- BaCaZr2O6 in Imm2, orthorhombic, uniaxially strained by -1.5% along [100]: PET-OMat-S (machine-learned potential) energy relative to the unstrained cell 2.113 meV/atom, uniaxial stress, positive in tension -3.149 GPa
- ilmenite CdTiO3 in R-3, -2% biaxial strain in the (0001) plane: HSE calculated band gap 4.62 eV; vs lab value: CdTiO3 (R-3): band gap = 4.03 eV (film, 174.85 nm, UV-Vis transmission)
- CdSiSeTe2, nanosheet, in-plane uniaxial ε = +1%, ⊥ shortest lattice translation: WC (remark: doubtful) density of states within about 0.2 eV of the Fermi level 0.369 states/eV per atom
- MgCdSnO3 in P3m1, trigonal: HSE calculated band gap 0.86 eV
- MgLa2O4 in I4/mmm, tetragonal: GW (G0W0@PBE) calculated band gap 3.96 eV
- Ga3Li in Pm-3m, cubic, biaxially strained by -0.8% in the (111) plane: GGA-PBE (remark: doubtful) mean Fermi velocity 11.67 10⁵ m/s
- BPS4 in I222, orthorhombic, biaxially strained by +3.6% in the (001) plane: CHGNet 0.3.0+D3(BJ) (machine-learned potential) (remark: doubtful: it relaxed to a cell whose proportions differ from the given one's by over 8%) lowest optical phonon at the zone centre (negative if imaginary) 48.28 cm⁻¹
- L12 LaPd3 in Pm-3m, cubic: r2SCAN+rVV10 mean Fermi velocity 7.763 10⁵ m/s